## PmPd7As2 (Fm-3m, no. 225)
a learned potential, quasi-harmonic to first order, on a structure that the potential relaxed and DFT didn't results
direction-averaged linear CTE at 300 K (MLIP): 14.9 ×10⁻⁶ K⁻¹
MLIP-predicted mean CLTE, 300 K to 1000 K: 15.2 ×10⁻⁶ K⁻¹
Grüneisen parameter γ at 300 K (MLIP): 2.78
αV KT (300 K, ML potential): 6.83 MPa/K
αa(300 K) from a machine-learned interatomic potential: 14.9 ×10⁻⁶ K⁻¹
MLIP-predicted axial thermal expansion coefficient αb at 300 K: 14.9 ×10⁻⁶ K⁻¹

## La4Zn2O (I4/mmm, no. 139)
r²SCAN results
electrical resistivity of a square nanowire 8 nm wide at 300 K (r2SCAN, with any SOC correction): 82.5 μΩ·cm
r2SCAN Drude scattering time τ of electrons at 300 K, including any SOC correction: 15.9 fs
phonon contribution to the resistivity at 77 K from Ziman's formula with the r2SCAN functional and any spin-orbit coupling (SOC) correction: 10.46 μΩ·cm
Drude plasma frequency from r2SCAN, SOC-corrected where applicable: 2.42 eV
relative increase in electron-phonon resistivity with temperature at 300 K in r²SCAN (spin-orbit correction included, if any): 0.349 % per K
r2SCAN electrical resistivity anisotropy ratio (max/min, including any SOC correction): 1.12

## MgNbB4 (Pmma, no. 51), (011) slab
r²SCAN results
work function: 4.00 eV

## Cs2RbTa3O6(BO3)2 (Amm2)
r²SCAN results
cell volume per atom: 13.7 Å³ per atom

## RbBaYWO6 (P4/nmm, no. 129), (111) slab
r²SCAN results
specific surface energy: 1.07 J m-2

## Ba2SiP4 (I-42d)
r2SCAN+rVV10 results
bulk elastic modulus: 55 GPa

## Ga2GeTe (Pmc21), start: r²SCAN, carriers: holes
G₀W₀@r2SCAN results
mh* (G0W0, lightest direction): 0.23 m0
G0W0 hole effective mass along the heaviest direction: 0.84 m0
assured valence-band density of states effective mass in the G0W0 approximation: 0.33 m0
hole Fermi-surface complexity factor from one-shot GW: 1.1
assured Nv*K* for holes from single-shot GW: 1.1

## Rb2TeS2 (Cmc21, no. 36)
a fit to the RPA's screening (on r2SCAN's bands) results
range-separation parameter μ: 1.16 Å⁻¹

## chalcopyrite AgInSe2 (I-42d, no. 122)
r²SCAN results
r2SCAN electronic dielectric constant: 8.46
observed: electronic permittivity 7.2 (chalcopyrite)

## Si(SeO3)2 (P42/m, no. 84)
HSE06+D3 results
cell volume per atom: 17.3 Å³ per atom

## Ca2MgPd3 (R-3m, no. 166), (01-15) slab
r²SCAN results
work function: 3.31 eV

## Ge2VO6 (P42/mnm, no. 136)
r2SCAN+U results
shear elastic modulus: 149 GPa
Young's modulus: 374 GPa

## Cs2Sn5Si3B16N16F24 (P1, no. 1), gap: HSE06, wavelength: 589, thickness: 500
r2SCAN with independent particles and HSE06's gap, at long wavelengths results
independent-particle refractive index in the long-wavelength limit: 1.60
Δn(ω→0) in the IPA: 0.139

## Ta2Os4ZnSn (P4/mmm), (312) surface
r²SCAN results
specific surface energy: 2.83 J m-2

## L12 Fe3Ge, (221) slab
r²SCAN results
specific surface energy: 1.97 J m-2

## CdZnP4 (C2221, no. 20)
HSEsol, of the electrons alone, at long wavelengths results
n_max − n_min: 0.254
refraction index: 3.735

## TlYSiO4 (Pnma, no. 62)
r2SCAN with independent particles and HSE06's gap, at 589 nm results
optical birefringence at λ = 589 nm (provided ħω is below the direct bandgap): 0.022
refractive index at 589 nm (for photon energies below the direct gap): 2.10

## cubic Lu2Ge2O7
HSE06 results
cell volume per atom: 10.8 Å³ per atom
observed: Lu2Ge2O7 (P41212): volume 12.57 Å³/atom (diffraction)

## CsCuHg5As4Se12 (I-4, no. 82)
r2SCAN+rVV10 results
crystal density: 6.31 g/cc
E_compound − E_competing phases: -20 meV per atom
E_coh per atom: 2.64 eV per atom

## CuAlGe2P4 (I-42m, no. 121)
HSE06+D3 results
magnetic moment per atom: 0.00 μB per atom

## CsCu3O2 (P-3m1), temperature: 900, bands: hse06, carriers: electrons, doping: 19
phonons at Γ and the response to a field (r2SCAN) results
static dielectric constant εs (AMSET input): 8.0
effective polar-mode energy Epo: 11 meV

## Li3ScTi4Co2Ni3Ge5 (C2, no. 5), temperature: 600, bands: hse06, carriers: holes, doping: 21
r2SCAN's bands fitted to HSE06's (with spin-orbit coupling) results
HSE06+SOC band gap of the bands used: 1.14 eV

## LuBiO3 (R3c, no. 161)
r²SCAN results
E_form: -2.53 eV per atom

## NaGeSi2As3 (P63, no. 173)
r²SCAN results
clamped-ion dielectric permittivity ε(∞): 16.84
minimum optical phonon frequency at q = 0: 56 cm-1
frequency of the highest optical mode at the Γ point (LO–TO splitting included): 425 cm-1
average frequency ω_avg of the polar lattice vibrations: 99 cm-1

## Na2B14P2O4N15H3 (P-1, no. 2)
r2SCAN+rVV10 results
E_form: -1.43 eV per atom

## Sn3SbAs2 (P-3m1, no. 164), (12-32) slab
r2SCAN+rVV10 results
work function: 4.52 eV

## Sr7LaTa6V2O24 (R3, no. 146)
r²SCAN results
E_compound − E_competing phases: 38 meV per atom

## Tl3InTe4 (I-42m, no. 121), temperature: 600, bands: hse06
Boltzmann transport at a constant relaxation time (r2SCAN's bands fitted to HSE06's, with spin-orbit coupling) results
Seebeck coefficient α (no doping, 600 K): -167 uV/K

## CsAlSb4 (Pnma), temperature: 600, bands: hse06, carriers: electrons, doping: 19
strained cells' levels (r2SCAN, without spin-orbit coupling) results
deformation potential Ξ of the conduction band: 3.9 eV

## Bi3SbS6 (R3, no. 146)
HSE06 results
calculated smallest direct band-gap energy Eg,dir: 1.66 eV

## RbSc5Te8 (C2/m, no. 12), (20-1) slab
r²SCAN results
remark: may be polar
specific surface energy: 0.33 J m-2

## MgWO4 (P-1)
r2SCAN+U results
calculated VBM–CBM gap: 3.49 eV
observed: MgWO4 (wolframite, P2/c): band gap 4.06 eV (direct, optical absorption)